We ran PBEsol on TiMg (Pm$\bar{3}$m, no. 221) and found that its DOS near E$_{F}$ (about ±0.2 eV) is 0.841 states/eV per atom, its Fermi velocity averaged over the Fermi surface is 2.055 10⁵ m/s, its polycrystalline shear modulus in the Voigt-Reuss-Hill approximation is 33.97 GPa, its Hill Young's modulus E$_{H}$ is 88.54 GPa, its single-crystal elastic constant C11 is 85.73 GPa and its single-crystal elastic constant C12 is 69.58 GPa.

When Hf2V (P-6m2) is calculated with SevenNet-0 (machine-learned potential) (remark: without LO-TO splitting), the highest phonon wavenumber at q = 0 (without LO–TO splitting) is 130 cm-1.

When BaPbZr$_{2}$O$_{6}$ (Pmm2, no. 25) (at 2.5 GPa) is calculated with PBE, the volume is 14.8 Å^3/atom.

When willemite-II Si$_{3}$N$_{4}$ (+2% biaxial strain in the (001) plane) is calculated with PBEsol, the calculated E$_{g}$^dir is 3.999 eV. As measured, unstrained Si3N4 (Fd-3m) has a band gap of 4.85 eV (powder, soft X-ray emission and absorption).

We ran PBEsol on a 2D form of ZnSnO$_{2}$ and found that its ionization energy is 5.09 eV.

We ran PBEsol on ScF3 (Pm-3m) and found that its polycrystalline shear modulus in the Voigt-Reuss-Hill approximation is 43.03 GPa, its Hill Young's modulus E$_{H}$ is 112.4 GPa, its single-crystal elastic constant C11 is 253.6 GPa, its single-crystal elastic constant C12 is 18.29 GPa and its single-crystal elastic constant C44 is 18.49 GPa.

We ran revPBE on Mg (C2/m, no. 12) (remark: doubtful) and found that its DOS near E$_{F}$ (about ±0.2 eV) is 0.444 states/eV per atom and its Fermi velocity averaged over the Fermi surface is 8.854 10⁵ m/s.

When BaNi$_{2}$Bi$_{2}$O (P4/mmm, no. 123) is calculated with PW91 (remark: doubtful), the DOS near E$_{F}$ (about ±0.2 eV) is 0.669 states/eV per atom.

When TiSi (Cmmm) (+3% biaxial strain in the (001) plane) is calculated with PET-OMat-S (machine-learned potential), the volume is 15.1 Å^3/atom.

We ran PET-MAD-S 1.6 (machine-learned potential) on ordered Hf$_{0.25}$Ti$_{0.75}$Si (Pm, no. 6) (+3% biaxial strain in the (001) plane) and found that its strain-induced change in total energy is 22.58 meV atom⁻¹ and its average in-plane stress (σ$_{xx}$ + σ$_{yy}$)/2 (tensile > 0) is 7.558 GPa.

When Fe$_{2}$Co$_{3}$Ni$_{3}$ (Fmmm, no. 69) (-3% uniaxial strain along [010]) is calculated with PBEsol, the volume is 10.5 Å^3/atom.

We ran PBEsol on Ag$_{3}$Au$_{3}$Sn$_{2}$ (Pm, no. 6) and found that its volume is 18.3 Å^3/atom.

We ran PBEsol on ZnGeN$_{2}$ (R3m, no. 160) and found that its lattice parameter along the a axis is 3.183 Å, its cell length c is 15.76 Å, its mass density is 5.981 g/cc, its mean nearest-neighbour distance is 1.873 Å and its largest N–ligand distance in the first coordination shell is 2.080 Å.

We ran PBE on NbSSe (P$\bar{3}$m1, no. 164) (P-3m1 order with 15% unlike pairs) (remark: doubtful: it includes the strain energy of another functional's geometry) and found that its energy relative to the P$\bar{6}$m2 ordering with 30% unlike pairs is 1.974 meV atom⁻¹.

We ran MACE-MPA-0 (machine-learned potential) on La$_{2}$TeO$_{6}$ (R$\bar{3}$, no. 148) and found that its E$_{f}$ is -2.62 eV/atom.

When ordered Ga$_{0.5}$Al$_{0.5}$P (P$\bar{4}$m2, no. 115) (+1.5% uniaxial strain along [001]) is calculated with PBEsol, the lowest zone-center optical phonon frequency (negative if imaginary) is 117.3 cm-1, the mean high-frequency relative permittivity is 9.483 and the zero-frequency electronic refractive index (directional average) is 3.079.